First-principles data

Experiment gives BeCl2 (Ibam) a volume of 22.58 Å³/atom (diffraction). According to PET-OMat-S (machine-learned potential), BeCl2 (beryllium chloride) in I-42d, tetragonal has a volume of 22.1 Å³ per atom. As measured, CuV2O6 (P-1) has an ordered moment of 0.72 μB (for Cu, assuming one of two possible magnetic structures, extrapolated to 0 K, by neutron diffraction, on a powder). At the HSE06 level, CuV2O6 in P-1 shows a max. atomic spin moment m_s of 0.769 μ_B. At the PET-OMat-S (machine-learned potential) level, the Zr-Rh-Fe-Co compound Zr3Rh6Fe2Co in C2/m, monoclinic (remark: not the ground state) shows an arithmetic mean of the Voigt and Reuss shear moduli of 61.47 GPa, a Young's modulus E in the Hill approximation of 160.1 GPa, a ν_H of 0.302, an aggregate compressional wave velocity V_P of 4.724 km/s, a v_t (polycrystal) of 2.515 km/s and a Debye temperature (elastic) of 338.3 K. At the LDA level, Na2PbGeCl6 in R3, rhombohedral shows a heat of formation of -1.67 eV per atom. According to PBEsol, FrAu3S2 in P-3m1 has an elastic stiffness constant C13 of 8.76 GPa, an elastic stiffness constant C33 of 9.95 GPa, an elastic stiffness constant C44 of 7.68 GPa, a ν_H of 0.300, an aggregate compressional wave velocity V_P of 1.484 km/s and a v_t (polycrystal) of 0.793 km/s. According to revTPSS, Fr2RbH3 in I4/mmm has a hole effective mass (harmonic mean over directions) of 0.713 mₑ. At the vdW-DF-cx level, LiAg4Br5 in I4/m shows an average electron effective mass of 0.22 mₑ. At the B1WC level, MgCd2S3 in Immm shows a calculated VBM–CBM gap of 1.59 eV. According to EAM (force field), TiTaWPt in F-43m has an arithmetic mean of the Voigt and Reuss shear moduli of 60.87 GPa, a Young's modulus E in the Hill approximation of 165.8 GPa, an elastic stiffness constant C11 of 244.9 GPa, an elastic stiffness constant C12 of 178.2 GPa, an elastic stiffness constant C44 of 90.96 GPa and a ν_H of 0.362. At the r2SCAN+D3(BJ) level, Zr3TiSe2Te6 in P2/m, monoclinic ((001) biaxial strain, ε = +1%) shows a longest Se–X distance (X = first-shell neighbor) of 2.712 angstrom and a strain perpendicular to the (001) plane of -0.469 %. At the PBEsol+DMFT level, VGe2 in I4/mmm shows a largest persistent d-electron local moment in the paramagnet of 0.196 μ_B, a largest instantaneous d-shell moment m_inst of 1.901 μ_B and a quasiparticle mass enhancement of 1.249. Experiment gives unstrained AlSb (F-43m) a band gap of 1.58 eV (indirect). At the DD-RSH-CAM level, AlSb (aluminum antimonide) (-3.6% biaxial strain in (001), no Poisson relaxation) shows a calculated VBM–CBM gap of 1.45 eV. According to r2SCAN, Cd2AuAg6Zn3 in C2/m has a DOS near E_F (about ±0.4 eV) of 0.260 states/eV per atom, a highest Gamma-point phonon wavenumber of the calculated cell of 175.3 1/cm and an excess enthalpy over a mechanical mixture of P4/mmm AuAg2Zn and P4/mmm CdAg2Zn of 5.196 meV/atom. According to r2SCAN-L, the Sr-Au-Pb compound Sr2Au3Pb in R-3m, rhombohedral has a calculated VBM–CBM gap of 0.00 eV. At the PET-MAD-S 1.6 (machine-learned potential) level, the rubidium potassium thallium chloride RbKTl2Cl4 in P2/m, monoclinic shows a heat of formation of -1.72 eV per atom. At the r2SCAN level, Ti3V3Al2C4 in P-3m1 (on the lattice of Ti3Ta3Al2C4) shows a DOS near E_F (about ±0.4 eV) of 0.457 states/eV per atom. According to r2SCAN, Heusler ZrPd2In (remark: without LO-TO splitting) has a highest phonon wavenumber at q = 0 (without LO–TO splitting) of 166 1/cm. According to r2SCAN, B19 TiPt in Pmma has a DOS near E_F (about ±0.2 eV) of 0.874 states/eV per atom and a ⟨v_F⟩ of 3.601 10⁵ m/s. At the r2SCAN+SOC level, Sc2HfZrTi4Sb4 in Amm2 shows a volume of 20.6 Å³ per atom. In experiments on unstrained Cu2ZnSiS4 (Pmn21), the volume is 18.26 Å³/atom (296 K, diffraction). At the PET-MAD-S 1.6 (machine-learned potential) level, Cu2ZnSiS4 (copper zinc silicon sulfide) in Pmn21, orthorhombic ((001) biaxial strain, ε = -1.5%) shows a volume of 17.6 Å³ per atom. At the LDA (VWN) level, CaGeTe2 in C2/m shows a calculated VBM–CBM gap of 1.48 eV. According to WC, the gallium carbide Ga2C in P-3m1, trigonal (at the lattice parameters of Al2C) has a DOS near E_F (about ±0.2 eV) of 0.256 states/eV per atom and a ⟨v_F⟩ of 7.016 10⁵ m/s. At the r2SCAN level, GeNi3Si2 in P4mm, tetragonal (at the lattice parameters of PtNi3Si2) shows a DOS near E_F (about ±0.2 eV) of 0.441 states/eV per atom, an unscreened plasma energy averaged over polarisation directions of 5.269 eV, an ab-plane unscreened plasma frequency of 5.029 eV, a c-axis Drude plasma frequency of 5.718 eV, a product of resistivity and electron mean free path, averaged over directions of 10.27 10⁻¹⁶ Ω m² and an ab-plane ρ × λ of 11.39 10⁻¹⁶ Ω m². According to HSE06, In2NAs in P-4m2 has a calculated VBM–CBM gap of 0.00 eV.